Computed values

formula, space group, system, method, atomic volume [A^3/atom], measured
In4NSbPAs, Cm, -, PET-OMat-S+D3(BJ) (machine-learned potential), 25.3, -
pyrochlore Cd2Ta2O7, -, -, PBEsol, 12.7, volume = 12.71 Å³/atom (diffraction)
MoPt2Ag, P4/mmm, -, PBEsol, 15.3, -
La5AuS8, I-4, -, PET-OMat-S+D3(BJ) (machine-learned potential), 22.8, -
LiLa2CuO2S2, P-4m2, -1.6% biaxial strain in the (100) plane, SevenNet-0 (machine-learned potential), 16.9, -
CdZn3Se3Te, P3m1, -, Stillinger-Weber (force field), 25.2, -
PdCu5, P-62m, -, r2SCAN+D3(BJ)-ATM, 12.0, -
La4N2S3, C2/c, -1.5% uniaxial strain along [010], PET-MAD-S 1.6 (machine-learned potential), 23.6, -
CaRhN, P4/mmm, -, MS-PBEl, 16.6, -
LiAg2SO4F, P-42m, -, TPSS, 13.1, -
Na2RaSiS4, I-42m, -, r2SCAN, 25.4, -
CaGaN, P42/mmc, -, PBEsol, 16.4, CaGaN (P4/nmm): volume = 16.05 Å³/atom (diffraction)